{"compound": "orthorhombic BaPdSi3", "space_group": "Fmm2", "method": "r²SCAN", "cell volume per atom [Å3/atom]": 20.0}
{"compound": "trigonal MoS3TeW", "space_group": "P3m1", "method": "r²SCAN+D3(BJ)", "cell volume per atom [Å3/atom]": 19.5}
{"compound": "cubic Cu3LiTe4Ti", "space_group": "P-43m", "method": "PBEsol", "cell volume per atom [Å3/atom]": 24.2}
{"compound": "MnP-type tungsten phosphide", "lab value": "volume = 14.39 Å³/atom (diffraction)", "method": "vdW-DF-cx", "cell volume per atom [Å3/atom]": 14.4}